Formula  Space group  System  experiment  Theory  Remark  Result
monoclinic La$_{2}$Mo$_{2}$Al$_{2}$C  C2/m  -  -  MS0  -  electronic DOS in a window of about ±0.2 eV centered on the Fermi energy 0.680 states/eV per atom
monoclinic Mg$_{2}$MnCdSeTe$_{3}$  Pm  fixed Mg$_{2}$CdHgSeTe$_{3}$ cell  -  DFT-PBEsol  -  directionally averaged hole effective mass (harmonic mean) 0.389 m0; largest single-site spin moment (m$_{max}$) 4.144 μ_B
orthorhombic SnS  Imm2  uniaxial strain ∥ [001]: +2%  unstrained SnS (Pnma): volume = 24.54 Å³/atom (diffraction)  vdW-DF3-opt1  -  cell volume per atom 24 Å3/atom
monoclinic Pt$_{2}$SnSi  P2$_{1}$/m  -  -  r²SCAN-L  doubtful: it includes the strain energy of another functional's geometry  formation energy from the elements -0.5 eV/atom
tetragonal CrMnPt$_{6}$  P4/mmm  (110) biaxial strain, ε = -1%  -  PBEsol+DMFT  -  largest screened d-shell local moment in the paramagnetic phase 3.957 μ_B; largest instantaneous d-electron local moment 4.063 μ_B
orthorhombic Ti$_{3}$NbW$_{2}$Ag$_{2}$  Pmm2  external pressure of 3 GPa  -  DFT-PBEsol  -  electronic DOS in a window of about ±0.2 eV centered on the Fermi energy 0.944 states/eV per atom
cubic CaInBr$_{6}$  Fm-3m  -  -  HSEsol  -  calculated energy band gap 0.0 eV
monoclinic CaPdSn  P2$_{1}$/c  -  -  DFT-PBEsol  -  average of the 4 shortest interatomic distances from the Sn site 2.725 Å
RuRh2CoAl4  R-3m  -  -  optB88-vdW  -  electronic DOS in a window of about ±0.2 eV centered on the Fermi energy 0.193 states/eV per atom
rhombohedral Co$_{3}$AsO$_{8}$  R-3m  -  -  DFT-r2SCAN  -  magnetic moment per atom 0.2 μB per atom
hexagonal W$_{4}$Ni$_{3}$  P6/mmm  -  -  DFT (LDA)  -  formation energy from the elements 0.0 eV/atom
rhombohedral Ga$_{5}$As$_{4}$Sb  R-3m  fixed In$_{5}$As$_{4}$Sb cell  -  DFT-r2SCAN  -  mean NN distance 2.648 Å; average of the 6 shortest interatomic distances from the Ga site 2.927 Å